crystal & space group & case & functional & remark & result & experiment \\
\hline
rhombohedral Co4GeSi3 & #146 & neutral Ge on the Co site (next to 6 Co, 1 Ge and 6 Si), supercell of 32 atoms & DFT (PBEsol) & - & mean outward displacement of first-shell atoms from the defect site 0.053 Å; maximum atomic displacement in the host lattice 0.219 Å & - \\
4H diamond (C) & - & - & PW91 & - & V/N 5.7 A^3/atom & C (Fd-3m): volume = 5.67 Å³/atom (283 K, diffraction) \\
monoclinic Cd4SSeTe2 & #6 & neutral Te on the S site, supercell of 32 atoms & DFT (PBEsol) & - & mean outward displacement of first-shell atoms from the defect site 0.222 Å; maximum atomic displacement in the host lattice 0.233 Å & - \\
monoclinic W2MoS3Se3 & #8 & 2D form, 1 ML & optB86b-vdW & doubtful: it includes the strain energy of another functional's geometry & ΔHf -0.72 eV atom⁻¹ & - \\